Calculated properties

tetragonal NiPtTiZn [I4̄m2]
functional: r2SCAN
lattice parameter a: 3.849 Å
cell parameter along the c axis: 7.297 Å
ρ: 11.27 g cm⁻³
average nearest-neighbour interatomic distance: 2.652 Å

orthorhombic Ge₃LaRh [Fmm2]
functional: r2SCAN
lattice parameter a: 6.273 Å
lattice constant b: 6.276 Å
cell parameter along the c axis: 10.08 Å
ρ: 7.693 g cm⁻³
average nearest-neighbour interatomic distance: 2.589 Å
mean separation ⟨d⟩ between rhodium and its 5 closest neighbors: 2.439 Å

Ti3Fe2Zn [P4/mmm], at 2.5 GPa
functional: r2SCAN
lattice parameter a: 2.951 Å
cell parameter along the c axis: 9.173 Å
ρ: 6.667 g cm⁻³
average nearest-neighbour interatomic distance: 2.560 Å
d_min(Ti–first shell): 2.532 Å
largest Ti–ligand distance in the first coordination shell: 2.951 Å

rhombohedral Cu₃Rh₂ [R3̄m], +0.5% isotropic strain within the (0001) plane
functional: r2SCAN
lattice parameter a: 2.643 Å
cell parameter along the c axis: 31.34 Å
ρ: 10.41 g cm⁻³
average nearest-neighbour interatomic distance: 2.556 Å
d_min(Rh–first shell): 2.625 Å
largest Rh–ligand distance in the first coordination shell: 2.671 Å

orthorhombic Al₂GaN₃ [Immm]
functional: r2SCAN
lattice parameter a: 2.900 Å
lattice constant b: 4.102 Å
cell parameter along the c axis: 8.705 Å
ρ: 5.315 g cm⁻³
average nearest-neighbour interatomic distance: 2.025 Å
d_min(Ga–first shell): 2.051 Å

Pt3Au6ZnHg2 [Cmm2], +2% biaxial strain in the (100) plane
functional: r2SCAN
lattice parameter a: 3.976 Å
lattice constant b: 12.64 Å
cell parameter along the c axis: 8.298 Å
ρ: 17.79 g cm⁻³
average nearest-neighbour interatomic distance: 2.771 Å
d_min(Hg–first shell): 2.831 Å

orthorhombic GaMgRu [Pmmm], +0.8% isotropic strain within the (100) plane
functional: r2SCAN
lattice parameter a: 2.930 Å
lattice constant b: 4.056 Å
cell parameter along the c axis: 4.599 Å
ρ: 5.927 g cm⁻³
average nearest-neighbour interatomic distance: 2.577 Å
d_min(Ru–first shell): 2.502 Å

monoclinic AuF₄Li [C2/m]
functional: r2SCAN
lattice parameter a: 7.112 Å
lattice constant b: 6.406 Å
ρ: 5.979 g cm⁻³
average nearest-neighbour interatomic distance: 1.928 Å
mean separation ⟨d⟩ between lithium and its 6 closest neighbors: 2.076 Å

hexagonal IrLu [P6₃/mmc], -1.2% [0001] uniaxial strain
functional: r2SCAN
lattice parameter a: 4.352 Å
cell parameter along the c axis: 5.247 Å
ρ: 14.17 g cm⁻³
average nearest-neighbour interatomic distance: 2.729 Å
d_min(Ir–first shell): 2.624 Å
largest Ir–ligand distance in the first coordination shell: 2.834 Å

orthorhombic MoPt₂ [Immm], +1.6% isotropic strain within the (100) plane
functional: r2SCAN
lattice parameter a: 2.730 Å
lattice constant b: 4.018 Å
cell parameter along the c axis: 8.438 Å
ρ: 17.44 g cm⁻³
average nearest-neighbour interatomic distance: 2.730 Å
d_min(Mo–first shell): 2.730 Å
experiment: MoPt2 (Immm): a = 2.765, b = 3.938, c = 8.296 Å (diffraction, on the paper's own axes)

tetragonal ScZr₄ [I4/m]
functional: r2SCAN
lattice parameter a: 7.198 Å
cell parameter along the c axis: 4.518 Å
ρ: 5.816 g cm⁻³
average nearest-neighbour interatomic distance: 3.206 Å
mean separation ⟨d⟩ between zirconium and its 12 closest neighbors: 3.211 Å

monoclinic CoCu₁₀Pt [C2/m], 6 GPa
functional: r2SCAN
lattice parameter a: 7.250 Å
lattice constant b: 7.167 Å
cell parameter along the c axis: 5.605 Å
ρ: 10.71 g cm⁻³
average nearest-neighbour interatomic distance: 2.494 Å
d_min(Pt–first shell): 2.549 Å

tetragonal Al₂Se₄Zn [I4̄2m]
functional: PBEsol
lattice parameter a: 5.410 Å
cell parameter along the c axis: 11.17 Å
ρ: 4.421 g cm⁻³
average nearest-neighbour interatomic distance: 2.417 Å
experiment: Al2Se4Zn (chalcopyrite type, I-4): density 4.37 g/cm³

orthorhombic Al₆Ga₃Hf₂Zr [Fmmm], +1.6% isotropic strain within the (001) plane
functional: r2SCAN
lattice parameter a: 5.592 Å
lattice constant b: 9.196 Å
cell parameter along the c axis: 16.48 Å
ρ: 6.423 g cm⁻³
average nearest-neighbour interatomic distance: 2.742 Å
d_min(Al–first shell): 2.741 Å

rhombohedral AuF₆Ru [R3̄]
functional: r2SCAN
remark: not the ground state
lattice parameter a: 5.179 Å
cell parameter along the c axis: 14.99 Å
ρ: 5.894 g cm⁻³
average nearest-neighbour interatomic distance: 1.949 Å

tetragonal ordered Ga₀.₅Al₀.₅P [P4̄m2], 3 GPa
functional: r2SCAN
lattice parameter a: 3.824 Å
cell parameter along the c axis: 5.400 Å
ρ: 3.336 g cm⁻³
average nearest-neighbour interatomic distance: 2.340 Å
d_min(Ga–first shell): 2.342 Å
largest Ga–ligand distance in the first coordination shell: 2.342 Å